Simulation summary

Formula & Space group & Case & Theory & Remark & Result & experiment \\
\hline
NiLaO$_{4}$ & P$\bar{1}$ & - & r2SCAN & without LO-TO splitting & ω$_{max}$(Γ) 850 cm-1 & - \\
MgCd3Te4 & R3m & - & r2SCAN & - & computed VBM–CBM gap 1.46 eV & - \\
MoMgN$_{2}$ & P6$_{3}$/mmc & +2% [0001] uniaxial strain & TPSS & - & computed direct gap E$_{g}$,dir 1.752 eV & - \\
In$_{2}$AuAg$_{3}$Ca$_{2}$ & P$\bar{4}$m2 & - & r2SCAN & - & computed VBM–CBM gap 0.00 eV & - \\
HgCd$_{2}$SeTe$_{2}$ & Imm2 & - & r²SCAN+D4+SOC & - & atomic volume 32.7 Å3/atom & - \\
HgPd$_{3}$ & I4/mmm & lattice fixed to that of Pd$_{3}$In & HSE12s & - & DOS near E$_{F}$ (about ±0.2 eV) 0.313 states/eV per atom; mean Fermi velocity ⟨v$_{F}$⟩ 3.274 10⁵ m/s & - \\
Al$_{3}$Cu$_{2}$Rh & P4/mmm & - & HSE06 & - & DOS near E$_{F}$ (about ±0.2 eV) 0.282 states/eV per atom & - \\
Ni2GeO4 & Fd-3m & +2% biaxial strain in the (001) plane, other dimensions held & PBEsol+DMFT & - & highest long-lived on-site d-electron moment in the paramagnetic (PM) phase 1.883 Bohr magnetons; largest instantaneous d-shell moment m$_{inst}$ 1.914 Bohr magnetons & - \\
GaAgSSe & I2$_{1}$2$_{1}$2$_{1}$ & - & HISS & - & computed VBM–CBM gap 2.44 eV & GaAgSSe (alloy, I-42d): band gap = 2.33 eV (nanostructure, UV-vis absorption edge extrapolation) \\
GaAl3As4 & Cm & - & PBEsol & - & Hill shear modulus 38.93 GPa; Young's modulus (Voigt–Reuss–Hill average) 98.83 GPa; isotropic Poisson ratio (VRH) 0.269; Vickers hardness (empirical model) 5.878 GPa; longitudinal acoustic velocity (polycrystalline average) 5.494 km s⁻¹ & - \\
TaYGe & P4/nmm & - & r2SCAN & - & ρ$_{ab}$ (phonon-limited, 300 K) 57.38 uOhm cm; 300 K lattice-scattering resistivity along c 112.9 uOhm cm; electron-phonon coupling constant λ 0.570; electron mean free path λ (300 K) 3.069 nm & - \\
ZnCu$_{2}$SiS$_{2}$Se$_{2}$ & Fmm2 & - & LDA & - & formation enthalpy -0.54 eV per atom & - \\
SnLi$_{2}$STe$_{2}$ & P3m1 & - & rev-vdW-DF2 & - & formation enthalpy -0.63 eV per atom & - \\
NaN3 & R-3m & started as R-3m & PET-OMAD-S+D3(BJ) (machine-learned potential) & - & formation enthalpy -0.25 eV per atom & formation enthalpy = 21.3 kJ/mol (at 298 K) \\
SnC (tin carbide) & P3m1 & (0001) in-plane biaxial strain of +0.8% & r²SCAN+D3(BJ)-ATM & doubtful & average electronic part of the relative permittivity 9.555; isotropically averaged refractive index n(λ → ∞) 3.091 & - \\
TiMoReS6 & Cm & at 1.5 GPa & HISS & - & DOS near E$_{F}$ (about ±0.2 eV) 0.102 states/eV per atom & - \\